Simulation summary

ordered PbS₀.₅Se₀.₅ in #166, (112̄0) slab, d_slab = 4.2 Å
functional: WC
E_vac − E_VBM: 4.7 eV

Ag2PdO2 in Immm
functional: r²SCAN
volume per atom: 14 Å3/atom
lab value: volume 13.56 Å³/atom (diffraction)

ordered Cs₀.₅Rb₀.₅Sn₂Cl₂.₅Br₂.₅ in #1
functional: PBEsol
remark: doubtful
electron band mass: 0.46 m_e

Nb₃NaK₂S₉ in #156
functional: PBE
theoretical band gap: 0.5 eV

WNbCN in #156, substitutional tantalum on the niobium site, x_Ta = 25%
functional: PBEsol
density of states N(E) averaged over approximately E_F ± 0.4 eV: 0.264 states/eV per atom

CdO in #216, (110) slab, d_slab = 7.2 Å
functional: PBE
E_vac − E_VBM: 5.7 eV

ordered Na₀.₅Li₀.₅Ta₀.₅Nb₀.₅O₃ in #146, substitutional lead on the lithium site, 1 in every 4 substituted
functional: PBEsol
a-axis length: 5.468 angstrom
c lattice constant: 13.71 angstrom
average distance from the dopant site to its 6 nearest neighbors: 2.559 angstrom
relative variation of the volume per atom: 4.333 %

Pb3STe2 in I4/mmm, (100) surface, 6.7 Å film
functional: PBEsol
nearest-neighbor distance averaged over all atoms: 2.976 angstrom
separation of the film's two opposite outermost atomic planes: 4.469 angstrom
shortest interatomic distance: 2.854 angstrom

MoNbS₄, substitutional arsenic on the sulfur site (next to 2 Mo and 1 Nb) in a sheet, x_As = 6.25%
functional: PBEsol
z_max − z_min of the atomic positions: 3.392 angstrom
average distance from the dopant site to its 3 nearest neighbors: 2.614 angstrom
ΔA_atom/A_atom: -0.282 %

CdHgMgTe3 in Imm2
functional: GLLB-SC
theoretical band gap: 1.3 eV

ordered ZnSe₀.₆Te₀.₄ in #44
functional: PBE
ΔH_f: -0.6 eV atom⁻¹

half-Heusler TiPtSn in F-43m, neutral Sn vacancy, 24-atom cell
functional: r²SCAN
average outward displacement of the defect's nearest neighbors: 0.005 angstrom
maximum displacement of a host atom from its unrelaxed position: 0.025 angstrom